Computed values

- LaZn2 [Imma]: r²SCAN ΔH_f -0.40 eV per atom; vs observed: formation enthalpy = -101.1 kJ/mol (powder, 298 K, solution calorimetry in liquid tin)